Simulation summary

| compound | space group | case | experiment | functional | remark | result |
|---|---|---|---|---|---|---|
| CsAlMo2O8 | P-3m1 | neutral O vacancy (4-fold site), 36-atom cell | - | PBEsol | - | mean outward relaxation of the nearest neighbours around the defect 0.261 Å; maximum host-atom displacement 0.261 Å |
| TaNbN2 | P-6m2 | - | - | PET-OMat-S (machine-learned potential) | - | shear modulus (VRH average) 218.0 GPa; Young's modulus (Voigt–Reuss–Hill average) 536.5 GPa; elastic modulus C11 615.7 GPa; elastic modulus C12 192.0 GPa; elastic modulus C13 151.7 GPa; elastic modulus C33 770.8 GPa |
| thortveitite-type Cd2V2O7 (110) surface | - | 5.5-Å-thick slab | - | vdW-DF | - | electron affinity 4.71 eV |
| fcc Cu (001) surface | - | 5.4-Å-thick slab | Cu (fcc, Fm-3m): mean surface energy = 1.7 J/m² | MEAM (force field) | - | γ_surf 1.37 J/m² |
| CaMgTe4 | P21/c | - | - | SevenNet-0 (machine-learned potential) | - | cell volume per atom 32.8 Å³ per atom |
| LiScS2 | P-6m2 | - | - | HSE03 | - | calculated lowest direct bandgap 1.790 eV |
| CdHg2SeTe2 | P3m1 | - | - | r²SCAN+D3(BJ)-ATM | - | calculated energy gap between occupied and unoccupied states 0.000 eV |
| TiNiGe2 (100) surface | Pmn21 | 5.8-Å-thick slab | - | MACE-MPA-0 (machine-learned potential) | - | γ_surf 1.21 J/m² |
| HfTi3NbN5 | Imm2 | - | - | r2SCAN | - | enthalpy of formation -1.81 eV atom⁻¹ |
| Al4P3As | Amm2 | Hg(Al) (next to 4 P), -1.2% (001) epitaxial strain, dopant fraction 1/16 | - | PET-MAD-S 1.6 (machine-learned potential) | - | substitution energy 2.13 eV |
| SiC | R-3m | - | SiC (R3m): volume = 10.33 Å³/atom (diffraction) | Tersoff (force field) | - | cell volume per atom 10.7 Å³ per atom |
| ZrTa2C3 | P-3m1 | - | - | RPBE | - | mean density of states in a window of roughly ±0.4 eV centred on EF 0.294 states/eV per atom |
| Al2InGaO6 (10-10) surface | P-3m1 | 8.2-Å-thick slab | - | revPBE | - | electron affinity 3.91 eV |
| cuprite-type Ag2O (111) surface | - | 5.4-Å-thick slab | - | LDA | - | electron affinity 4.89 eV |
| BiInSe3 | R3m | nanosheet, 2 ML | - | PBE0@PBE | doubtful | electron affinity 4.12 eV |
| Zr2NbMoC4 | C2/m | - | - | MACE-MPA-0 (machine-learned potential) | - | shear modulus (VRH average) 177.5 GPa; Young's modulus (Voigt–Reuss–Hill average) 447.9 GPa |
| Al3In3Ga2P2As6 | Pm | - | - | PBEsol | - | theoretical density 4.649 g/cm^3; mean NN distance 2.450 Å; lattice parameter a 5.772 Å; b 4.081 Å; unit-cell parameter c 16.32 Å; lattice parameter β (conventional cell) 90.03 deg |
| WMoS3Te | P3m1 | Bi(Te), on 1 of 4 sublattice sites | - | PBE | - | calculated width of the largest electronic gap close to EF 0.282 eV; calculated energy gap between occupied and unoccupied states 0.000 eV |
| Al4GeO8 (001) surface | C2/m | 22.8-Å-thick slab | - | AM05 | doubtful: it includes the strain energy of another functional's geometry | γ_surf 1.83 J/m² |
| TaS2 | - | P(S) in a sheet, on 1 of 24 sublattice sites | - | PBEsol | - | substitution energy 1.54 eV |
| Tl2O | R-3m | nanosheet, 2 ML | - | LDA | - | IP 5.04 eV |
| GeSe2 | P-3m1 | - | - | PBE+D3(BJ) | - | mean density of states in a window of roughly ±0.2 eV centred on EF 0.286 states/eV per atom; Fermi velocity averaged over the Fermi surface 3.344 10⁵ m/s |
| GaPO4 (100) surface | I-4 | 4.9-Å-thick slab | bulk GaPO4 (P3121): band gap = 7.1 eV | SCAN | - | calculated lowest direct bandgap 3.528 eV |
| rock-salt NaF | Fm-3m | - | band gap = 11.5 eV | HSE06@PBE | - | calculated width of the largest electronic gap close to EF 8.254 eV; calculated energy gap between occupied and unoccupied states 8.254 eV |